Calculated properties

orthorhombic F2OSr2 [Cmmm, #65]; DFT (r2SCAN); atomic volume 17.0 Å³/atom
zincblende CdO; WC; atomic volume 16.1 Å³/atom; vs measured: CdO (Fm-3m): volume = 12.94 Å³/atom (diffraction)
trigonal AlAs6Ga5 [P3m1, #156]; SevenNet-l3i5 (machine-learned potential); atomic volume 23.8 Å³/atom
monoclinic ordered In0.125Ga0.875P0.125As0.875 [Cm, #8]; DFT-PBE; atomic volume 24.1 Å³/atom
rhombohedral H6LaNd [R-3m, #166], -3% strain applied along the [11-20] axis; PET-OMat-S (machine-learned potential); atomic volume 10.3 Å³/atom
YAlO3 [R-3c], +1% uniaxial strain along [0001]; PET-OMat-S (machine-learned potential); atomic volume 10.4 Å³/atom; vs measured: unstrained YAlO3 (P63/mmc): volume = 12.34 Å³/atom (diffraction)
LaSi2 [P4132]; revTPSS; atomic volume 21.7 Å³/atom
Fe3GaC [Pm-3m]; DFT (r2SCAN) (remark: doubtful); atomic volume 11.0 Å³/atom
monoclinic F6GdRbZn [P21/m, #11]; PBE+U; atomic volume 16.4 Å³/atom
tetragonal AlCu [P4/mmm, #123]; DFT-PBE; atomic volume 13.5 Å³/atom; vs measured: AlCu (C2/m): volume = 14.03 Å³/atom (diffraction)
Ni2Cu5 [C2/m], +1.2% biaxial strain in the (001) plane; DFT-PBEsol; atomic volume 11.1 Å³/atom
tetragonal AlHf2NaO6 [P4/mmm, #123]; MACE-MPA-0 (machine-learned potential); atomic volume 13.5 Å³/atom